- cubic indium nitride, uniaxially strained by +1% along [111]: PET-OMat-S (machine-learned potential) volume 16 A^3/atom; vs observed: unstrained InN (P63mc): volume 15.39 Å³/atom (diffraction)
- Li2SnTe6W (R3, rhombohedral): PET-OMat-S (machine-learned potential) second-order elastic constant C44 3.46 GPa, VRH Poisson's ratio 0.348, isotropic aggregate V_P 1.874 km/s, aggregate shear-wave velocity V_S 0.904 km/s, Debye temperature from elastic constants 95.52 K
- TaC (P-62m): DFT-PBEsol ρ 13.48 g/cm^3, average nearest-neighbor distance ⟨d_NN⟩ 2.155 Å, cell length a 5.243 Å, cell length c 2.996 Å, C-site bond length averaged over the 5 nearest neighbours 2.175 Å; vs observed: TaC (fcc, Fm-3m): density 14.5 g/cm³
- lithium thiogallate (Pmn21, orthorhombic): GLLB-SC calculated band gap 3.0 eV; vs observed: LiGaS2 (Pna21): band gap 4.15 eV
- Si9Ge3N16 (P1): optB86b-vdW reciprocal of the direction-averaged inverse hole effective mass 1.501 m_e
- W10GeSi5 (Fmm2), +2.4% uniaxial strain along [010]: PET-MAD-S 1.6 (machine-learned potential) strain energy E_s 7.670 meV/atom, uniaxial stress σ (positive in tension) 7.179 GPa
- LiCH3O3 (Pna21): PBE+D3(BJ) (remark: without LO-TO splitting) highest phonon wavenumber at q = 0 (without LO–TO splitting) 3383 cm-1
- IrMn3Mo3Pd (Pm, monoclinic): DFT (LDA) DOS within ~0.2 eV of E_F 1.169 states/eV per atom